DFT results

formula	space group	system	measured	functional	result
KW3Te3	Pnma	-	-	r2SCAN+rVV10	net spin moment 0.00 μB/atom
wurtzite MgTe	P6₃mc	(10-10) surface plane, atoms: as cut	-	HSE06, as a correction to r2SCAN	IP (HSE06) 5.49 eV; EA (HSE06) 2.18 eV
Cs2MnSe2	P42/m	-	Cs2MnSe2 (Ibam): volume 36.33 Å³/atom (diffraction)	r2SCAN+rVV10	cell volume per atom 45.0 A^3/atom
AlBeTi₂	P4/mmm	(101) surface plane	-	r2SCAN meta-GGA	E_vac − EF 4.35 eV
Cd₄Te₃S	R3m	-	-	r2SCAN+rVV10	net spin moment 0.00 μB/atom
HfMgCu₂O₄	Pnnm	-	-	r2SCAN meta-GGA	D_calc 6.55 g/cc; energy relative to the most stable decomposition products 57 meV atom⁻¹; E_coh 5.71 eV atom⁻¹
WSeS	P-3m1	-	-	r2SCAN+rVV10	D_calc 8.42 g/cc; energy relative to the most stable decomposition products 11 meV atom⁻¹; E_coh 5.46 eV atom⁻¹
NH4Cu2Mg2Br7	Pc	-	-	HSE06 hybrid DFT	calculated Eg (direct) 3.55 eV
hexagonal LaKF₄	P-6	-	-	r2SCAN meta-GGA	modulus of elasticity in shear 28 GPa; modulus of elasticity 74 GPa
silica sodalite (SiO2)	Im-3m	element: O	-	r2SCAN, with a core hole	mean O 1s BE (with core hole) 530.06 eV; largest O 1s core-level shift between any two sites 0.00 eV
ZrTiN2	P63/mmc	(10-11) surface	-	r2SCAN meta-GGA	E_vac − EF 2.99 eV
Mo₃W₅Zr₄	R-3m	(01-18) surface plane	-	r2SCAN meta-GGA	surface energy γ 3.06 J m⁻²